DFT results

| crystal | space group | system | method | result | expt. |
|---|---|---|---|---|---|
| SnMoSSe3 | Pm | - | r2SCAN+rVV10 | unit-cell parameter a 5.868 angstrom; cell length b 3.577 angstrom; lattice constant c 6.739 angstrom; ρ_calc 5.679 g/cm³; average nearest-neighbor distance ⟨dNN⟩ 2.492 angstrom; β (conventional cell) 91.55 degrees | - |
| Ni3AgSn2Bi | Cm | - | DFT (r2SCAN) | unit-cell parameter a 12.29 angstrom; cell length b 4.194 angstrom; lattice constant c 5.075 angstrom; ρ_calc 9.678 g/cm³; average nearest-neighbor distance ⟨dNN⟩ 2.582 angstrom; β (conventional cell) 106.5 degrees | - |
| IrF4 | Fdd2 | - | DFT (r2SCAN) | unit-cell parameter a 9.245 angstrom; cell length b 9.733 angstrom; lattice constant c 5.668 angstrom; ρ_calc 6.986 g/cm³; average nearest-neighbor distance ⟨dNN⟩ 1.927 angstrom; shortest Ir–X distance (X in the first shell) 1.873 angstrom | a = 9.64 Å (296 K, X-ray powder diffraction, on the paper's own axes) |
| TlPS3 | Immm | - | hybrid DFT (HSE06) | unit-cell parameter a 7.099 angstrom; cell length b 8.346 angstrom; lattice constant c 9.096 angstrom; ρ_calc 4.086 g/cm³; average nearest-neighbor distance ⟨dNN⟩ 2.279 angstrom | a = 6.892, b = 7.932, c = 9.019 Å (diffraction, on the paper's own axes) |
| Ca3YPt4 | I4/mmm | -0.75% uniaxial strain along [001] | DFT (r2SCAN) | unit-cell parameter a 4.921 angstrom; lattice constant c 13.78 angstrom; ρ_calc 9.851 g/cm³; average nearest-neighbor distance ⟨dNN⟩ 2.979 angstrom; shortest Ca–X distance (X in the first shell) 2.966 angstrom; maximum distance from Ca to its first-shell neighbors 3.484 angstrom | - |
| HfSnS4 | C2/m | +1.5% biaxial strain in the (100) plane | HSE06+D3 | unit-cell parameter a 13.56 angstrom; cell length b 3.676 angstrom; lattice constant c 6.446 angstrom; ρ_calc 4.946 g/cm³; average nearest-neighbor distance ⟨dNN⟩ 2.546 angstrom; shortest Sn–X distance (X in the first shell) 2.551 angstrom | - |
| Ti2Pt3Ni3 | Pmmm | - | DFT (r2SCAN) | unit-cell parameter a 3.716 angstrom; cell length b 3.796 angstrom; lattice constant c 7.563 angstrom; ρ_calc 13.34 g/cm³; average nearest-neighbor distance ⟨dNN⟩ 2.617 angstrom; shortest Pt–X distance (X in the first shell) 2.601 angstrom | - |
| UNiP2 | P4/nmm | - | DFT-PBEsol | unit-cell parameter a 3.695 angstrom; lattice constant c 8.959 angstrom; ρ_calc 9.736 g/cm³; average nearest-neighbor distance ⟨dNN⟩ 2.502 angstrom; shortest U–X distance (X in the first shell) 2.794 angstrom; maximum distance from U to its first-shell neighbors 2.998 angstrom | - |
| RbAlSe2O8 | P-3m1 | - | DFT (r2SCAN) | unit-cell parameter a 5.262 angstrom; lattice constant c 7.945 angstrom; ρ_calc 3.473 g/cm³; average nearest-neighbor distance ⟨dNN⟩ 1.777 angstrom; shortest O–X distance (X in the first shell) 1.618 angstrom; maximum distance from O to its first-shell neighbors 1.643 angstrom | - |
| Ti2NiZn5 | I4/mmm | +0.5% biaxial strain in the (110) plane | DFT (r2SCAN) | unit-cell parameter a 3.870 angstrom; lattice constant c 14.86 angstrom; ρ_calc 7.183 g/cm³; average nearest-neighbor distance ⟨dNN⟩ 2.615 angstrom; shortest Zn–X distance (X in the first shell) 2.582 angstrom; maximum distance from Zn to its first-shell neighbors 2.863 angstrom | - |
| Fe7Al | I4/mmm | +3.6% biaxial strain in the (001) plane | DFT-PBEsol | unit-cell parameter a 4.098 angstrom; lattice constant c 10.90 angstrom; ρ_calc 7.578 g/cm³; average nearest-neighbor distance ⟨dNN⟩ 2.442 angstrom; shortest Fe–X distance (X in the first shell) 2.428 angstrom; maximum distance from Fe to its first-shell neighbors 2.898 angstrom | - |
| Ni4Cu3 | I4/mmm | -1.5% biaxial strain in the (001) plane | DFT (r2SCAN) | unit-cell parameter a 2.445 angstrom; lattice constant c 25.21 angstrom; ρ_calc 9.375 g/cm³; average nearest-neighbor distance ⟨dNN⟩ 2.434 angstrom; shortest Cu–X distance (X in the first shell) 2.445 angstrom; maximum distance from Cu to its first-shell neighbors 2.546 angstrom | - |
| CdTeMoO6 | P-42_1m | - | r2SCAN+rVV10 | unit-cell parameter a 5.261 angstrom; lattice constant c 8.994 angstrom; ρ_calc 5.763 g/cm³; average nearest-neighbor distance ⟨dNN⟩ 1.862 angstrom; shortest Mo–X distance (X in the first shell) 1.713 angstrom; maximum distance from Mo to its first-shell neighbors 1.863 angstrom | a = 5.284 Å (tetragonal), density 5.59 g/cm³ (tetragonal, directly measured density) |
| Cu2CdSiS4 | Pmn2_1 | at 2.5 GPa | hybrid DFT (HSE06) | unit-cell parameter a 7.571 angstrom; cell length b 6.416 angstrom; lattice constant c 6.209 angstrom; ρ_calc 4.358 g/cm³; average nearest-neighbor distance ⟨dNN⟩ 2.215 angstrom; shortest Cd–X distance (X in the first shell) 2.517 angstrom | Cu2CdSiS4 (Pmn21): a = 7.6, b = 6.48, c = 6.25 Å (diffraction, on the paper's own axes); Cu2CdSiS4 (orthorhombic, Pmn21) at ambient pressure: density 4.27 g/cm³ (X-ray density) |
| Mo3ReS6Te2 | Imm2 | +1.5% biaxial strain in the (010) plane | r2SCAN+D3(BJ) | unit-cell parameter a 3.276 angstrom; cell length b 25.66 angstrom; lattice constant c 5.703 angstrom; ρ_calc 6.383 g/cm³; average nearest-neighbor distance ⟨dNN⟩ 2.461 angstrom; shortest Re–X distance (X in the first shell) 2.409 angstrom | - |
| Ca3MgMo4O16 | C2 | - | DFT (r2SCAN) | unit-cell parameter a 10.07 angstrom; cell length b 11.51 angstrom; lattice constant c 6.998 angstrom; ρ_calc 4.401 g/cm³; average nearest-neighbor distance ⟨dNN⟩ 1.885 angstrom; β (conventional cell) 133.1 degrees | - |
| La4O3 | I4/mmm | +1% biaxial strain in the (001) plane | DFT (r2SCAN) | unit-cell parameter a 5.180 angstrom; lattice constant c 10.45 angstrom; ρ_calc 7.151 g/cm³; average nearest-neighbor distance ⟨dNN⟩ 2.565 angstrom; shortest La–X distance (X in the first shell) 2.530 angstrom; maximum distance from La to its first-shell neighbors 2.612 angstrom | - |
| TbNi4Au | F-43m | - | DFT-PBEsol | unit-cell parameter a 6.850 angstrom; ρ_calc 12.21 g/cm³; average nearest-neighbor distance ⟨dNN⟩ 2.553 angstrom | a = 7.094 Å (MgSnCu4 type, X-ray diffraction) |
| Ca2PtO4 | Cmmm | at 3 GPa | hybrid DFT (HSE06) | unit-cell parameter a 6.729 angstrom; cell length b 9.149 angstrom; lattice constant c 3.199 angstrom; ρ_calc 5.721 g/cm³; average nearest-neighbor distance ⟨dNN⟩ 2.124 angstrom; shortest Pt–X distance (X in the first shell) 2.043 angstrom | - |
| C2H12Ga2N2 | P21/c | at 2 GPa | HSE06+D3 | unit-cell parameter a 4.844 angstrom; cell length b 6.948 angstrom; lattice constant c 9.956 angstrom; ρ_calc 2.235 g/cm³; average nearest-neighbor distance ⟨dNN⟩ 1.226 angstrom; shortest N–X distance (X in the first shell) 1.019 angstrom | - |
| Ga2Al5As2Sb5 | R3m | - | DFT (r2SCAN) | unit-cell parameter a 4.263 angstrom; lattice constant c 73.19 angstrom; ρ_calc 4.469 g/cm³; average nearest-neighbor distance ⟨dNN⟩ 2.577 angstrom | - |
| Ti4CN | I-4m2 | - | DFT (r2SCAN) | unit-cell parameter a 4.185 angstrom; lattice constant c 8.909 angstrom; ρ_calc 4.630 g/cm³; average nearest-neighbor distance ⟨dNN⟩ 2.078 angstrom | - |
| ZrCr6Ge6 | P6/mmm | - | DFT (r2SCAN) | unit-cell parameter a 5.010 angstrom; lattice constant c 8.234 angstrom; ρ_calc 7.783 g/cm³; average nearest-neighbor distance ⟨dNN⟩ 2.544 angstrom; shortest Zr–X distance (X in the first shell) 2.831 angstrom; maximum distance from Zr to its first-shell neighbors 3.236 angstrom | - |
| SrAl2ZrO6 | R32 | - | DFT (r2SCAN) | unit-cell parameter a 5.262 angstrom; lattice constant c 12.78 angstrom; ρ_calc 5.343 g/cm³; average nearest-neighbor distance ⟨dNN⟩ 1.958 angstrom | - |
| B1 TaC | - | - | DFT (r2SCAN) | unit-cell parameter a 4.468 angstrom; ρ_calc 14.37 g/cm³; average nearest-neighbor distance ⟨dNN⟩ 2.234 angstrom; shortest C–X distance (X in the first shell) 2.234 angstrom; maximum distance from C to its first-shell neighbors 2.234 angstrom | a = 4.453 Å (B1 (NaCl type)), density 14.5 g/cm³ (cubic, 293 K) |
| Ba2PrRuO6 | I4/mmm | - | DFT-PBEsol | unit-cell parameter a 5.895 angstrom; lattice constant c 8.335 angstrom; ρ_calc 7.025 g/cm³; average nearest-neighbor distance ⟨dNN⟩ 2.190 angstrom | - |
| CdCu7O8 | P3m1 | - | DFT (r2SCAN) | unit-cell parameter a 3.164 angstrom; lattice constant c 21.66 angstrom; ρ_calc 6.061 g/cm³; average nearest-neighbor distance ⟨dNN⟩ 1.937 angstrom; shortest Cd–X distance (X in the first shell) 2.160 angstrom; maximum distance from Cd to its first-shell neighbors 2.186 angstrom | - |
| V2MoSi | Ama2 | - | DFT (r2SCAN) | unit-cell parameter a 4.729 angstrom; cell length b 6.729 angstrom; lattice constant c 6.735 angstrom; ρ_calc 7.002 g/cm³; average nearest-neighbor distance ⟨dNN⟩ 2.432 angstrom | - |
| CuCrO2 | P63/mmc | -1.5% biaxial strain in the (0001) plane | DFT-PBEsol | unit-cell parameter a 2.920 angstrom; lattice constant c 11.41 angstrom; ρ_calc 5.816 g/cm³; average nearest-neighbor distance ⟨dNN⟩ 1.871 angstrom; shortest Cr–X distance (X in the first shell) 1.967 angstrom; maximum distance from Cr to its first-shell neighbors 1.967 angstrom | unstrained CuCrO2 (P63/mmc): a = 2.974, c = 11.4 Å (diffraction) |
| CuAs2O6 | P-1 | -1.6% uniaxial strain along [010] | HSE06+D3 | unit-cell parameter a 4.699 angstrom; cell length b 5.023 angstrom; lattice constant c 5.457 angstrom; ρ_calc 4.069 g/cm³; average nearest-neighbor distance ⟨dNN⟩ 1.731 angstrom; shortest Cu–X distance (X in the first shell) 1.890 angstrom | - |
| V5Ru4Co | P4/mmm | -2.25% biaxial strain in the (001) plane | DFT (r2SCAN) | unit-cell parameter a 2.926 angstrom; lattice constant c 15.18 angstrom; ρ_calc 9.170 g/cm³; average nearest-neighbor distance ⟨dNN⟩ 2.550 angstrom; shortest Co–X distance (X in the first shell) 2.504 angstrom; maximum distance from Co to its first-shell neighbors 2.950 angstrom | - |
| CdZn2STe2 | C222 | +1% biaxial strain in the (001) plane | hybrid DFT (HSE06) | unit-cell parameter a 4.296 angstrom; cell length b 7.297 angstrom; lattice constant c 9.627 angstrom; ρ_calc 5.837 g/cm³; average nearest-neighbor distance ⟨dNN⟩ 2.617 angstrom; shortest Zn–X distance (X in the first shell) 2.502 angstrom | - |